Cd3SeTe2 [P3m1], at 4.5 GPa
functional: PBEsol+D3(BJ)
mean atomic volume: 28.5 A^3/atom

C14 Laves phase YbMg2
functional: DFT (PBEsol)
mean atomic volume: 27.2 A^3/atom
experiment: volume 28.33 Å³/atom (diffraction)

rhombohedral In2Pd3Ge [R-3m]
functional: SevenNet-0 (machine-learned potential)
elastic stiffness constant C44: 9.12 GPa
Poisson's ratio from the Hill-averaged bulk and shear moduli: 0.440
aggregate compressional wave velocity V_P: 3.832 km s⁻¹
speed of sound (shear waves, polycrystal): 1.257 km s⁻¹
θ_D from elastic constants: 163.1 K

monoclinic Sb2AlP3 [Cm]
functional: DFT (PBEsol)
mean atomic volume: 19.8 A^3/atom